Simulation summary

According to r2SCAN, CoNi₃Pt₂ intermetallic in C2/m has a formation energy with respect to competing phases of 44 meV atom⁻¹ and a N(EF) of 0.83 per eV per atom.
At the r²SCAN+U level, beta-MnO₂ in P4₂/mnm shows a calculated VBM–CBM gap of 0.72 eV. In the lab, it shows a band gap of 0.26 eV (powder).
At the r2SCAN level, the (101) surface of LiTa3O8 in P21/c shows a surface energy σ of 1.15 J/m².
At the r2SCAN level, the (100) surface of spinel MgSc₂Se₄ shows a surface energy σ of 0.54 J/m².
According to r²SCANh, Na₂BaCuGaSi₃ in Pmn2₁ has a volume per atom of 23.6 A^3/atom.
At the r2SCAN level, cobalt rhodium silicide (Co₅Rh₆Si) in P4/mmm shows a volume per atom of 12.8 A^3/atom.
According to r2SCAN, Ba₃(O₂)₄ in C2/m has a largest atomic magnetic moment of 0.55 μ_B, a μ0M of 0.00 T and a min(E_non-FM) − EFM of -6.6 meV per magnetic atom.
At the r2SCAN level, the (0001) surface of Ni3Ga3Pb in P-3m1 (no spin) shows a work function φ of 3.92 eV.
At the r2SCAN level, potassium titanium molybdenum sulfide (KTi₃Mo₁₀S₂₆) in P6̄ (remark: the magnetic order is undecided) shows a magnetic moment per atom of 0.03 μB/atom.
At the r2SCAN level, dysprosium indium oxide (DyIn₃O₆) in Pcca (remark: 4f levels left out) shows a calculated VBM–CBM gap of 2.14 eV.
According to r²SCAN+rVV10, Ca2Y2Te5 in P-3m1 (element: Te) has a surface V_Te formation energy of 3.72 eV.
According to r2SCAN, Tl₆Si₂O₇ in P3̄ has a mass per unit volume of 7.11 g/cc, a formation energy with respect to competing phases of -67 meV atom⁻¹ and a cohesive energy Ec of 4.48 eV/atom.
According to r²SCAN+rVV10, cadmium indium tin phosphide (CdIn₆SnP₈) in F4̄3m has a heat of formation of -0.28 eV/atom.
At the r2SCAN level, nickel lead sulfide (Ni₃Pb₂S₂) in R3̄m shows a calculated VBM–CBM gap of 0.00 eV.
At the r²SCAN+rVV10 level, KNa2Sb in Fm-3m shows a calculated VBM–CBM gap of 1.52 eV. In the lab, it shows a band gap of 1.0 eV (cubic, AlCu2Mn type, p-type).
According to r2SCAN, vanadium tungsten sulfide (V₂WS₄) in P1̄ has a volume per atom of 16.6 A^3/atom.